Simulation summary

Mo3Se3S2Te (Cm) was studied in HSE06+D3(BJ), where its computed minimum direct band gap equals 1.407 eV.
monoclinic RbAlP (C2/m) (under uniaxial strain of +1.6% in the [010] direction) was studied in TASK, where its computed minimum direct band gap equals 1.815 eV.
In experiments on WSe2 (P63/mmc), the smallest direct gap is 1.69 eV (as the energy of the A exciton, extrapolated to 0 K, by reflectance contrast spectroscopy, on a flake 20 nm thick). Within HSE, hexagonal WSe2 (P-6m2) is found to have a computed minimum direct band gap of 1.949 eV.
Within HSE, triclinic CuAgCdGeSe2Te2 (P1) (under uniaxial strain of -2% in the [010] direction) is found to have a computed minimum direct band gap of 0.688 eV.
SnGeSSe (Pm) (+2.25% shear strain between [100] and [001]) was studied in evGW@r²SCAN, where its computed minimum direct band gap equals 1.045 eV.
Within r²SCAN, rhombohedral KBiHf2O6 (R3) is found to have a computed minimum direct band gap of 4.051 eV.
Within SCAN+rVV10, trigonal In2HfCl6 (P-3m1) is found to have a computed minimum direct band gap of 3.666 eV.
Experiment gives unstrained LuVO4 (I41/amd) a band gap of 3.76 eV (optical absorption). zircon-type LuVO4 (I41/amd) (+1% uniaxial strain along [110]) was studied in DD-PBE0, where its computed minimum direct band gap equals 4.941 eV.
Within HSE, monoclinic Cd2Hg4S3Se3 (Cm) (biaxially strained by -1.6% in the (100) plane) is found to have a computed minimum direct band gap of 0.544 eV.
When Y3GaO6 (Cmc21) is measured, the band gap is 5.49 eV (powder, UV-visible absorption). orthorhombic Y3GaO6 (Cmc2_1) was studied in DFT-LDA, where its computed minimum direct band gap equals 3.817 eV.
monoclinic Ga2F3 (C2/m) (pressure: 8 GPa) was studied in MS-PBEl, where its computed minimum direct band gap equals 2.997 eV.
Within HSE, rhombohedral CsYbO2 (R-3m) (remark: 4f levels left out) is found to have a computed minimum direct band gap of 4.105 eV and a hole effective mass (harmonic mean over directions) of 1.053 m0.
Within HSE06+D3(BJ), rhombohedral La2S2Te (R3m) is found to have a computed minimum direct band gap of 2.303 eV.
tetragonal Ba4Zr3O10 (I4/mmm) was studied in r²SCANh, where its computed minimum direct band gap equals 4.701 eV.
Within revPBE0, orthorhombic Zn6Hg2S6TeSe (Imm2) (biaxially strained by +1.6% in the (001) plane) is found to have a computed minimum direct band gap of 2.418 eV.
Within HSE06+D3(BJ), monoclinic Cu2TiTe3 (P2_1/m) is found to have a computed minimum direct band gap of 0.275 eV.
Zn5SnS5Se (Pm) was studied in HSE, where its computed minimum direct band gap equals 2.424 eV.
Within ωB97X, monoclinic HfGeN2O (Cc) is found to have a computed minimum direct band gap of 9.247 eV.
Experiment gives unstrained InGaS3 (P61) a band gap of 2.73 eV (imaging spectroscopic ellipsometry). Within rev-vdW-DF2, orthorhombic InGaS3 (Cmc2_1) (biaxially strained by +1.2% in the (010) plane) is found to have a computed minimum direct band gap of 1.459 eV.
trigonal MgPb3Sn2Se6 (P3m1) (under uniaxial strain of -1% in the [11-20] direction) was studied in HSE, where its computed minimum direct band gap equals 0.382 eV.
SnTeS4 (P2/m) (+1.5% shear strain between [100] and [010]) was studied in GW (G0W0@r²SCAN), where its computed minimum direct band gap equals 1.810 eV.
triclinic BiSe2 (P-1) (pressure: 3 GPa) was studied in HSE06+D3(BJ), where its computed minimum direct band gap equals 0.777 eV.
orthorhombic RbZnAuTe2 (Cmme) ((010)-plane biaxial strain: +2.4%, cell clamped out of plane) was studied in HSE, where its computed minimum direct band gap equals 2.553 eV, its energy relative to the unstrained structure equals 4.154 meV/atom and its half-trace of the in-plane stress tensor (compression negative) equals 0.821 GPa.
MgCdZn4O6 (P3) was studied in HSE, where its computed minimum direct band gap equals 2.554 eV.